First-principles data

| formula | space group | case | method | remark | result | expt. |
|---|---|---|---|---|---|---|
| rock-salt NaH | - | - | HSE06 | - | calculated smallest direct gap 5.762 eV | - |
| Mg4SeTe3 | P3m1 | - | SevenNet-l3i5 (machine-learned potential) | - | lowest optical phonon at the zone centre (negative if imaginary) 32.36 cm⁻¹ | - |
| BaRuO2S | P4/mmm | - | MACE-MPA-0 (machine-learned potential) | without LO-TO splitting | highest zone-center phonon 296 cm-1 | - |
| monoclinic Cd4SSe2Te | Pm | biaxially strained by +1% in the (001) plane | HSE06@PBE | - | calculated smallest direct gap 1.018 eV | - |
| monoclinic AgCu5Sn2 | Pm | +2.4% axial strain in the [001] direction | LDA | - | lattice constant a 4.757 Å; lattice constant b 4.262 Å; lattice constant c 5.611 Å; density 9.680 g/cm³; mean distance to the nearest neighbour 2.603 Å; shortest distance from Sn to its first shell of neighbours 2.682 Å | - |
| rhombohedral Ni3TeO6 | R3 | - | PBEsol | not the ground state | volume 10.2 Å³/atom | volume 10.34 Å³/atom (diffraction) |
| cubic TiRuTe | F-43m | biaxially strained by +4.5% in the (111) plane, cell otherwise fixed | r2SCAN | doubtful | electron effective mass 0.73 m_e | - |
| cubic Cs2NaAlCl6 | Fm-3m | - | PBEsol | - | volume 26.6 Å³/atom | - |
| BeGeS3 | R3m | -2.4% biaxial strain in the (0001) plane | PBE+D3(BJ) | - | volume 17.9 Å³/atom | - |
| orthorhombic Ag3Cu3Sn2 | Amm2 | - | PET-OMat-S (machine-learned potential) | - | formation energy 0.05 eV/atom | - |
| hexagonal ReSSe | P63mc | - | r2SCAN | - | density of states within about 0.2 eV of the Fermi level 0.733 states/eV per atom | - |
| hexagonal TiGeC2 | P63mc | - | LDA | - | lattice constant a 3.232 Å; lattice constant c 10.76 Å; density 4.929 g/cm³; mean distance to the nearest neighbour 1.982 Å; shortest distance from C to its first shell of neighbours 1.969 Å; longest distance from C to its first shell of neighbours 2.043 Å | - |
| cubic perovskite BaSnO3 | - | biaxially strained by +2% in the (111) plane | PBEsol | - | energy relative to the unstrained cell 10.29 meV/atom; mean in-plane stress, positive in tension 5.870 GPa | - |
| hexagonal WAs2 | P6222 | - | r2SCAN | - | formation energy 0.47 eV/atom | - |
| trigonal GaAlN2 | P3m1 | P3m1 site ordering, fraction of unlike pairs = 17% | PBEsol | - | volume 10.9 Å³/atom | - |
| hexagonal InAlO3 | P63/mmc | +1% axial strain in the [0001] direction | PBE | - | calculated band gap 2.36 eV | - |
| WV3O8 | C2/m | - | HSE06 | - | largest spin moment on one atom 1.782 μB | - |
| monoclinic HfZr2CN2 | C2 | C2 site ordering, fraction of unlike pairs = 50% | PET-OMAD-S (machine-learned potential) | - | energy relative to the Imm2 order -2.869 meV/atom | - |
| orthorhombic ZrHfO4 | Cmmm | - | PBE0 | - | calculated smallest direct gap 5.981 eV | - |
| Cs4SeS4 | P-43m | +4.5% biaxial strain in the (111) plane | PBEsol | - | energy relative to the unstrained cell 7.796 meV/atom; mean in-plane stress, positive in tension 0.677 GPa | - |
| orthorhombic Ba2AlVO6 | Pmm2 | - | HSE06 | - | calculated smallest direct gap 2.311 eV | - |
| Ba2TiNbS6 | P-3m1 | -1.6% uniaxial strain along [1-100] | PBEsol | - | lattice constant a 6.669 Å; lattice constant c 5.693 Å; density 4.552 g/cm³; mean distance to the nearest neighbour 2.610 Å; shortest distance from Ba to its first shell of neighbours 3.330 Å; longest distance from Ba to its first shell of neighbours 3.432 Å | - |
| orthorhombic ThSe2 | Pnma | - | HSE06 | - | calculated band gap 1.35 eV | - |
| orthorhombic TaSbO5 | Pmc21 | - | PBE | - | formation energy -1.89 eV/atom | - |